Computed values

r²SCAN+rVV10 gives Mn4C (Pm-3m) a net magnetization of 2.4 μB per atom.
PBEsol gives KPtF3 (Pm-3m) a V/N of 16 Å³ per atom.
HSE06 gives PbCu3Te2Se2 (Fmm2) an average DOS within approximately ±0.2 eV of the Fermi level of 0.306 states/eV per atom.
MGGAC gives Y2Co5P2 (P4/mmm) ((001)-plane biaxial strain: +3%) an average DOS within approximately ±0.2 eV of the Fermi level of 0.637 states/eV per atom, an electron spin polarization in an energy window around EF of -47.32 % and a maximum atom-resolved spin moment of 1.594 μ_B.
As measured, Ni3Sn (P63/mmc) has a band gap of 0 eV (a metal, no gap). HSE06 predicts that Ni3Sn (I4/mmm) has a calculated band gap Eg of 0.0 eV.
HSE12s gives MgCdMn2Te4 (R3m) (remark: not the ground state) a V/N of 34 Å³ per atom.
r²SCAN gives PdNi2In (P4/mmm) (biaxially strained by +2% in the (001) plane, cell otherwise fixed) an average distance from each atom to its closest neighbor of 2.717 angstrom, a shortest center-to-vertex distance in the In coordination polyhedron of 2.717 angstrom and a maximum first-shell bond length around indium of 2.773 angstrom.
WC gives L12 TiCo3 ((110)-plane biaxial strain: +3%) a net magnetization of 0.7 μB per atom.
rev-vdW-DF2 gives As2SSe2 (R-3m) (+2.4% uniaxial deformation along [11-20]) a V/N of 22 Å³ per atom.
LDA predicts that CaSn2S3 (P-3m1) (under 3 GPa) has a median optical transition energy of 3.216 eV.
AM05 gives SrCaO2 (P-3m1) (P-3m1 order with 25% unlike pairs) a calculated band gap Eg of 3.0 eV.
MACE-MPA-0 (machine-learned potential) gives InAl3AsSb3 (Amm2) a bulk modulus of 51 GPa.
PET-OMat-S (machine-learned potential) gives BaCa6 (R-3) a V/N of 45 Å³ per atom.
LDA gives Sc2Ni6B (Fm-3m) (remark: doubtful: it includes the strain energy of another functional's geometry) an E_form of -0.6 eV per atom.
HSE06 predicts that Y4InS3 (I4/mmm) has an E_form of -1.8 eV per atom.
r²SCAN+D3(BJ) predicts that PtV2Te6 (C2/m) has an E_form of -0.4 eV per atom.
PBEsol gives Ir3Co (I4/mmm) (-1% uniaxial deformation along [001]) an average DOS within approximately ±0.2 eV of the Fermi level of 1.214 states/eV per atom, an average Fermi velocity of 4.220 10⁵ m/s, an electron spin polarization in an energy window around EF of 3.23 %, a maximum atom-resolved spin moment of 1.009 μ_B, a μ_orb of the most magnetic element of 0.006 μ_B and an E(ε) − E(0) of 1.787 meV atom⁻¹.
SevenNet-0 (machine-learned potential) gives Ru2Ir3Co (Amm2) a V/N of 14 Å³ per atom.
HSE06 gives Ge2Bi2S5 (P-3m1) ((0001)-plane biaxial strain: +1.2%) a calculated band gap Eg of 0.9 eV.
Experimentally, URh2Si2 (ThCr2Si2 type, I4/mmm) has an ordered moment of 2 μB (for U). LDA predicts that URh2Si2 (Fmmm) has an average DOS within approximately ±0.4 eV of the Fermi level of 1.569 states/eV per atom and a maximum atom-resolved spin moment of 1.563 μ_B.
EAM (force field) predicts that Co3NiCu2 (P4mm) ((001)-plane biaxial strain: -0.5%) has a V/N of 11 Å³ per atom.
HSE06 predicts that SrAuZnAs2 (I-4m2) (remark: doubtful: it includes the strain energy of another functional's geometry) has an E_form of -0.6 eV per atom.
LDA (VWN) predicts that SbOBr (P4/nmm) has a directionally averaged hole effective mass (harmonic mean) of 0.790 mₑ.
PBEsol+SOC predicts that IrCo6Pt (P-6m2) has an average DOS within approximately ±0.2 eV of the Fermi level of 1.049 states/eV per atom, a maximum atom-resolved spin moment of 1.608 μ_B and a maximum absolute local orbital moment of 0.082 μ_B.